Computed values

1. CoPt2NiSi4 [Pm, No. 6]: PET-OMat-S (machine-learned potential) cell volume per atom 14 Å^3/atom
2. NbWS2Te2 [Cm, No. 8]: rev-vdW-DF2 cell volume per atom 22 Å^3/atom
3. Bi2Sb2SeTe5 [C2/m, No. 12]: rev-vdW-DF2 cell volume per atom 33 Å^3/atom
4. RuNbO4 [Cmmm, No. 65]: PBEsol cell volume per atom 11 Å^3/atom
5. YSc4N5 [I4/m]: PBE cell volume per atom 12 Å^3/atom
6. GaInO3 [R3c, No. 161]: PBEsol cell volume per atom 11 Å^3/atom [measured: GaInO3 (P63/mmc): volume = 11.42 Å³/atom (diffraction)]
7. 1T-NiTe2 [P-3m1, No. 164]: LDA cell volume per atom 22 Å^3/atom [measured: volume = 22.94 Å³/atom (diffraction)]
8. Ga2Sc3InN6 [Cm, No. 8]: PET-OMAD-S (machine-learned potential) cell volume per atom 11 Å^3/atom
9. Ta2NbAl9 [C2/m]: SevenNet-0 (machine-learned potential) cell volume per atom 16 Å^3/atom
10. wurtzite BeTe: SevenNet-0 (machine-learned potential) cell volume per atom 23 Å^3/atom
11. KYF4 [R-3m, No. 166]: PBE cell volume per atom 16 Å^3/atom [measured: KYF4 (P32): volume = 16.39 Å³/atom (293 K, diffraction)]
12. ScInN2 [R-3m]: PET-OMAD-S (machine-learned potential) cell volume per atom 12 Å^3/atom